First-principles data

Calculations on Al2InSbAs2 (space group Imm2) with PET-OMAD-S (machine-learned potential) yield an E_form of -0.2 eV per atom.

Calculations on Ba3RhNbO7 (barium rhodium niobium oxide) (space group I4mm) ((100) biaxial strain, ε = +1.2%) with WC (remark: doubtful) yield a D(E) averaged from about 0.4 eV below to about 0.4 eV above EF of 0.225 states/eV per atom.

With r²SCAN, we obtain for ZnTe (zinc telluride) (space group P3m1) an effective mass of electrons of 0.11 m0. Experimentally, ZnTe (F-43m) has an electron mass of 0.12 m_e (weighted average over directions).

Calculations on WSeTe (space group P-6m2) (on the lattice of ReSeTe) with PBE+D3(BJ) yield a calculated band-gap energy of 0.7 eV.

With r²SCAN, we obtain for ordered Ga0.4Al0.6As (space group R3m) an effective mass of electrons of 0.10 m0.

Calculations on rutile SnO2 (space group P42/mnm) with PBE yield a mean atomic volume of 13 Å³ per atom. When SnO2 (P42/mnm) is measured, the volume is 11.91 Å³/atom (diffraction).

Calculations on stishovite (SiO2) (space group P42/mnm) (+4.5% shear strain between [001] and [110]) with HSE06@PBE yield a calculated band-gap energy of 7.7 eV. In experiments on unstrained SiO2 (P42/mnm), the optical gap is 8.75 eV (single crystal, 290 K, optical absorption threshold).

Calculations on Bi2Te (space group P-3m1) with PBEsol (remark: doubtful) yield a D(E) averaged from about 0.4 eV below to about 0.4 eV above EF of 0.534 states/eV per atom.

Calculations on MgZnCr2O8 (space group P2) with PET-OMat-S (machine-learned potential) yield a mean atomic volume of 10 Å³ per atom.

Calculations on A15 PtMo3 (space group Pm-3n) with PET-OMat-S (machine-learned potential) (remark: without LO-TO splitting) yield a highest optical phonon frequency at Γ of 246 cm⁻¹.

Calculations on W2MoN3 (tungsten molybdenum nitride) (space group Amm2) ((010) biaxial strain, ε = -3%) with PBE (remark: doubtful) yield a strain energy of 46.68 meV atom⁻¹.

Calculations on TaSi3C2Ge2 (space group P3m1) (P = 6 GPa) with rSCAN yield a D(E) averaged from about 0.2 eV below to about 0.2 eV above EF of 0.421 states/eV per atom.

Calculations on Nb2VN3 (space group Immm) (at 3 GPa) with BLYP yield a D(E) averaged from about 0.2 eV below to about 0.2 eV above EF of 0.593 states/eV per atom, a spin polarization around the Fermi energy of 37.19 % and a maximum local spin moment of 1.567 Bohr magnetons.

Calculations on CdInAlO4 (space group R3m) with PBE yield an effective mass of electrons of 0.23 m0.

With r²SCAN, we obtain for forsterite (dimagnesium silicate) (space group Pnma) a hole effective mass (harmonic mean over directions) of 2.144 m0.

Calculations on Mo2Ta2Ge3Si5 (space group Amm2) with AM05 yield a mean atomic volume of 14 Å³ per atom.

Calculations on CoNiCu (space group I4mm) with PBEsol yield a net spin moment of 0.7 μB/atom.

Calculations on the Ta-Ag compound TaAg (space group P4/nmm) with r²SCAN yield a mean atomic volume of 18 Å³ per atom.

With PBE, we obtain for PdCrO2 (space group R-3m) (remark: not the ground state) a lattice parameter a of 2.973 Å, a lattice constant c of 18.12 Å, a mass per unit volume of 6.839 g/cm³, a nearest-neighbor distance averaged over all atoms of 1.994 Å, a d_min(Cr–first shell) of 1.983 Å and a maximum first-shell Cr–neighbour separation r_max of 1.983 Å. In experiments on it, a = 2.923, c = 18.093 Å (delafossite, 300 K, hexagonal setting, synchrotron X-ray powder diffraction).

With PET-MAD-S 1.6+D3(BJ) (machine-learned potential), we obtain for GaIn7TeSe7 (space group P3m1) (sheared by +3% between the [11-20] and [1-100] axes) a strain energy of 1.973 meV atom⁻¹ and a tangential stress of 0.705 GPa.

With PBEsol, we obtain for Al4NAs2Sb (space group Pmm2) an E_form of -0.3 eV per atom.

Calculations on ordered Ta0.5Nb0.5N (space group P-6m2) with WC yield a D(E) averaged from about 0.2 eV below to about 0.2 eV above EF of 0.534 states/eV per atom.

With LDA, we obtain for Ge2SbInSe5 (space group P3m1) a hole effective mass (harmonic mean over directions) of 0.241 m0.

Calculations on In2GaAl3N6 (indium gallium aluminum nitride) (space group Cm) with PBE yield a d_min(Ga–first shell) of 1.958 Å and a maximum first-shell Ga–neighbour separation r_max of 2.049 Å.

With PBE, we obtain for Tl2CdSnTe4 (space group I-42m) a mass per unit volume of 6.917 g/cm³, a nearest-neighbor distance averaged over all atoms of 3.034 Å, a lattice parameter a of 8.691 Å, a lattice constant c of 7.311 Å and a mean Sn-site bond distance (CN = 4) of 2.815 Å. As measured, it has a = 8.425 Å.

Calculations on TiSiC2 (space group P6_3mc) with r²SCAN yield an effective mass of electrons of 0.39 m0.

Calculations on body-centered cubic strontium with PET-OMAD-S (machine-learned potential) yield a mean atomic volume of 51 Å³ per atom. In experiments on Sr (Fm-3m), the volume is 56.32 Å³/atom (diffraction).

Calculations on Mo2W2Se7Te (space group P3m1) with LDA yield an effective mass of electrons of 0.66 m0.

With PBEsol, we obtain for In2AlGaO6 (indium aluminum gallium oxide) (space group R3) ((0001) biaxial strain, ε = +2.4%) a calculated band-gap energy of 1.7 eV.

With LDA, we obtain for Pb4Sn3Se7 (lead tin selenide) (space group R-3m) ((0001) biaxial strain, ε = -2%) a lattice parameter a of 4.144 Å, a lattice constant c of 74.25 Å, a mass per unit volume of 7.840 g/cm³, a nearest-neighbor distance averaged over all atoms of 2.959 Å, a d_min(Se–first shell) of 2.933 Å and a maximum first-shell Se–neighbour separation r_max of 3.008 Å.

Calculations on Zr2GeSiO8 (space group I-4) ([001] axis strained by -3.6%, remaining dimensions unchanged) with rigid-ion Morse (force field) yield a strain energy of 19.02 meV atom⁻¹ and a uniaxial stress (tension positive) of -17.67 GPa.

Calculations on Na2MoO4 (space group Fd-3m) (+1% uniaxial strain along [001]) with rev-vdW-DF2 yield a calculated minimum direct energy gap of 4.465 eV. Measurements on unstrained Na2MoO4 (Fd-3m) find an optical gap of 4.57 eV (absorption edge from [F(R)hv]^2 plot, UV-Vis diffuse reflectance).